Calculations on neutral interstitial Ta in ordered NaTa0.5Nb0.5O3 [R3] (calculated in a cell of 40 atoms) with RPBE yield a calculated largest spacing between adjacent energy levels near the Fermi level of 2.486 eV and a calculated energy of the lowest unoccupied state relative to the highest occupied state of 0.627 eV.
Calculations on a neutral O-site vacancy (next to 4 Mg and 2 Zn) in ZnMg5O6 [C2/m] (calculated in a cell of 24 atoms) with HSE06@PBE yield a calculated largest spacing between adjacent energy levels near the Fermi level of 3.058 eV and a calculated energy of the lowest unoccupied state relative to the highest occupied state of 3.058 eV.
Calculations on Si-site In (site 1 of 2) in ordered Hf0.5Ti0.5SiC2 [P3m1] (1 out of 8) with r2SCAN yield a calculated largest spacing between adjacent energy levels near the Fermi level of 0.912 eV and a calculated energy of the lowest unoccupied state relative to the highest occupied state of 0.000 eV.
Calculations on ordered Ga0.25Sc0.75N [Pmmm] with mBJ yield a calculated largest spacing between adjacent energy levels near the Fermi level of 1.510 eV and a calculated energy of the lowest unoccupied state relative to the highest occupied state of 1.510 eV.
Calculations on P-site As (site 2 of 3) in a sheet of SiP (1 out of 18) with PBE0@PBE yield a calculated largest spacing between adjacent energy levels near the Fermi level of 3.305 eV and a calculated energy of the lowest unoccupied state relative to the highest occupied state of 3.305 eV.
Calculations on Al-site Ge in AlFeBi2O6 [R3] (1 out of 4) with PBEsol (remark: doubtful) yield a calculated largest spacing between adjacent energy levels near the Fermi level of 0.649 eV and a calculated energy of the lowest unoccupied state relative to the highest occupied state of 0.000 eV.
With HSE06@PBE, we obtain for wurtzite CdS [P63mc] a calculated largest spacing between adjacent energy levels near the Fermi level of 2.229 eV and a calculated energy of the lowest unoccupied state relative to the highest occupied state of 2.229 eV. In experiments on CdS (P63mc), the band gap is 2.4 eV (bulk).
With PBEsol, we obtain for Hf substituting for Zr in anatase-type ZrO2 [I41/amd] (1 in 18) a calculated largest spacing between adjacent energy levels near the Fermi level of 3.915 eV and a calculated energy of the lowest unoccupied state relative to the highest occupied state of 3.915 eV. Experimentally, undoped ZrO2 (P21/c) has a band gap of 5.5 eV.
With PBE0@PBE, we obtain for Zr2GeSiO8 [I-4] a calculated largest spacing between adjacent energy levels near the Fermi level of 6.970 eV and a calculated energy of the lowest unoccupied state relative to the highest occupied state of 6.970 eV.
Calculations on AlAsN2O [Cc] with PBE0 yield a calculated largest spacing between adjacent energy levels near the Fermi level of 5.576 eV and a calculated energy of the lowest unoccupied state relative to the highest occupied state of 5.576 eV.
With LDA, we obtain for a neutral Cu interstitial defect in ordered Ge2.5Si0.5N4 [I-4] (calculated in a cell of 28 atoms) a calculated largest spacing between adjacent energy levels near the Fermi level of 1.740 eV and a calculated energy of the lowest unoccupied state relative to the highest occupied state of 0.000 eV.
Calculations on ordered Mg0.125Zn0.875O [P3m1] with mBJ yield a calculated largest spacing between adjacent energy levels near the Fermi level of 2.752 eV and a calculated energy of the lowest unoccupied state relative to the highest occupied state of 2.752 eV.
Calculations on ordered KTa0.5Nb0.5O3 [Fm-3m] with PBE yield a calculated largest spacing between adjacent energy levels near the Fermi level of 1.726 eV and a calculated energy of the lowest unoccupied state relative to the highest occupied state of 1.726 eV. Experimentally, KTa0.5Nb0.5O3 (alloy) has a band gap of 3.6 eV.
With PBEsol, we obtain for Mg-site Al (site 1 of 3) in ordered Mg0.75Zn0.25O [Cm] (-1.5% equibiaxial strain parallel to (11-20), Al doping level 8.33%) a calculated largest spacing between adjacent energy levels near the Fermi level of 1.804 eV and a calculated energy of the lowest unoccupied state relative to the highest occupied state of 0.000 eV.
With PBE0, we obtain for InGaS2 [P-6m2] a calculated largest spacing between adjacent energy levels near the Fermi level of 2.581 eV and a calculated energy of the lowest unoccupied state relative to the highest occupied state of 2.581 eV.
Calculations on Ta2O5 [Pbam] with PBE yield a calculated largest spacing between adjacent energy levels near the Fermi level of 2.994 eV and a calculated energy of the lowest unoccupied state relative to the highest occupied state of 2.994 eV. In the lab, Ta2O5 (phase not stated) shows a band gap of 4.1 eV (approximate value).
With revPBE, we obtain for a neutral Cu interstitial defect in ordered ZnS0.5Se0.5 [P-4m2] (calculated in a cell of 32 atoms) a calculated largest spacing between adjacent energy levels near the Fermi level of 1.545 eV and a calculated energy of the lowest unoccupied state relative to the highest occupied state of 0.000 eV.
With PBEsol, we obtain for Ga-site Hg (site 2 of 5) in ordered Ga0.625Al0.375N [P3m1] (1 out of 15) a calculated largest spacing between adjacent energy levels near the Fermi level of 1.596 eV and a calculated energy of the lowest unoccupied state relative to the highest occupied state of 0.000 eV.
With r2SCAN, we obtain for BeCdSi2P4 [I-4] a calculated largest spacing between adjacent energy levels near the Fermi level of 1.632 eV and a calculated energy of the lowest unoccupied state relative to the highest occupied state of 1.632 eV.
With PBE+D3, we obtain for Sn9Se16Cl2 [C2/m] (near configuration) a calculated largest spacing between adjacent energy levels near the Fermi level of 0.498 eV and a calculated energy of the lowest unoccupied state relative to the highest occupied state of 0.000 eV.
Calculations on Si with LDA yield a calculated largest spacing between adjacent energy levels near the Fermi level of 0.509 eV and a calculated energy of the lowest unoccupied state relative to the highest occupied state of 0.509 eV. When it is measured, the band gap is 1.11 eV (300 K).
With TPSS, we obtain for a neutral O-site vacancy (site 3 of 3) in thortveitite (Sc2Si2O7) (calculated in a cell of 33 atoms) a calculated largest spacing between adjacent energy levels near the Fermi level of 2.659 eV and a calculated energy of the lowest unoccupied state relative to the highest occupied state of 2.659 eV.
Calculations on N substituting for O (2-fold site) in Au2O3 [Fdd2] (16.7% N) with HSE06@PBE yield a calculated largest spacing between adjacent energy levels near the Fermi level of 2.210 eV, a calculated energy of the lowest unoccupied state relative to the highest occupied state of 2.210 eV, a net magnetic moment of the simulation cell (spin only) of 1 Bohr magnetons and a maximum spin magnetic moment on a single atom of 0.322 Bohr magnetons.
With B3LYP, we obtain for a neutral Hg vacancy (site 2 of 3) in HgCdS2 [Cm] (36-atom cell) a calculated largest spacing between adjacent energy levels near the Fermi level of 0.886 eV, a calculated energy of the lowest unoccupied state relative to the highest occupied state of 0.618 eV and a maximum spin magnetic moment on a single atom of 0.140 Bohr magnetons.